Simulation summary

We ran vdW-DF2 on Mo2Ti2S3Te5 (space group P3m1) and found that its cell volume per atom is 26.6 A^3/atom.

When MgAlGaHfO6 (space group R3, no. 146) is calculated with r2SCAN+rVV10, the cell volume per atom is 10.0 A^3/atom.

When Pb4MnSe4Te (space group I-4, no. 82) is calculated with DFT (LDA), the cell volume per atom is 28.0 A^3/atom.

We ran PBEsol+U on Ti4C3O (space group Cmmm, no. 65) and found that its cell volume per atom is 10.0 A^3/atom.

When rosiaite-type NiSb2O6 (space group P-31m, no. 162) is calculated with PET-OMat-S (machine-learned potential), the cell volume per atom is 11.9 A^3/atom.

We ran DFT-PBEsol on intermetallic VW8 (space group I4/mmm, no. 139) and found that its cell volume per atom is 15.4 A^3/atom.

We ran DFT-PBEsol on cubic pyrochlore Ca2Ta2O7 (-1.6% uniaxial strain along [111]) and found that its cell volume per atom is 12.8 A^3/atom. Experiment gives unstrained Ca2Ta2O7 (Fd-3m) a volume of 12.67 Å³/atom (diffraction).

We ran WC on intermetallic Rb2SrCdBi2 (space group P-4m2, no. 115) and found that its cell volume per atom is 39.0 A^3/atom.

We ran DFT-PBEsol on NbVBr6 (space group Fm-3m) (at 3 GPa) and found that its cell volume per atom is 30.7 A^3/atom.

When intermetallic Rh3Pt (space group I4/mmm, no. 139) is calculated with DFT-PBEsol, the cell volume per atom is 13.9 A^3/atom.

When C6HF5O (space group Cc, no. 9) (-2% uniaxial strain along [100]) is calculated with PET-OMat-S+D3(BJ) (machine-learned potential), the cell volume per atom is 11.9 A^3/atom. As measured, unstrained C6HF5O (Cc) has a volume of 12.02 Å³/atom (292 K, diffraction).

We ran DFT-PBEsol on intermetallic Y2Ag2In3 (space group C2/m, no. 12) and found that its cell volume per atom is 22.7 A^3/atom.

We ran rev-vdW-DF2 on TlGaSSe (space group P63mc) and found that its cell volume per atom is 26.2 A^3/atom.

We ran DFT (r2SCAN) on Heusler TaCo2Al and found that its cell volume per atom is 13.0 A^3/atom.

We ran PET-MAD-S 1.6 (machine-learned potential) on Ca2MgAg4Al3 (space group P-4m2) and found that its cell volume per atom is 21.4 A^3/atom.

When HfWCN (space group P3m1, no. 156) is calculated with DFT-PBEsol, the cell volume per atom is 11.2 A^3/atom.

When beta-Co is calculated with MACE-MPA-0 (machine-learned potential), the cell volume per atom is 10.9 A^3/atom. Experiment gives Co (Fm-3m) a volume of 11.13 Å³/atom (diffraction).

We ran DFT-PBEsol on UPS (space group I4/mmm, no. 139) and found that its cell volume per atom is 17.7 A^3/atom. Experimentally, UPS (P4/nmm) has a volume of 19.34 Å³/atom (diffraction).

When Al3Mo2Cu (space group P4/mmm) (-1% biaxial strain in the (001) plane) is calculated with hybrid DFT (HSE06), the cell volume per atom is 14.7 A^3/atom.

When C26H10N4Te4 (space group P-1, no. 2) is calculated with r2SCAN+D3(BJ), the cell volume per atom is 13.5 A^3/atom.

When Mn3Si (manganese silicide) (space group Fm-3m, no. 225) is calculated with MACE-MPA-0 (machine-learned potential), the cell volume per atom is 10.9 A^3/atom. Experiment gives Mn3Si (Fm-3m) a volume of 11.67 Å³/atom (diffraction).

When Sn3Br8 (tin bromide) (space group P21/c, no. 14) is calculated with r2SCAN+rVV10, the cell volume per atom is 31.5 A^3/atom.

When Ba8Cu3Au3Zn2 (space group Fmm2) (Fmm2 order with 100% unlike pairs) is calculated with DFT (r2SCAN), the cell volume per atom is 34.0 A^3/atom.

When intermetallic PdNi2AgIn2 (space group Cmmm, no. 65) is calculated with DFT (r2SCAN), the cell volume per atom is 17.9 A^3/atom.